Computed values

Formula; Space group; System; observed; Functional; Remark; Atomic volume [Å3/atom]
YGeTaO6; P-31m; -; -; DFT-PBEsol; -; 12
triclinic C₁₀H₁₂Br₂CuN₄O₂; P1̄, #2; -; volume = 10.84 Å³/atom (123 K, diffraction); HSE06+D3(BJ); -; 11
tetragonal CHN; I4mm; -; -; MACE-MPA-0+D3(BJ) (machine-learned potential); doubtful: it relaxed to a cell whose proportions differ from the given one's by over 8%; 11
tetragonal Al₄V₅; I4/mmm, #139; -1% biaxial strain in the (110) plane; -; MACE-MPA-0 (machine-learned potential); -; 14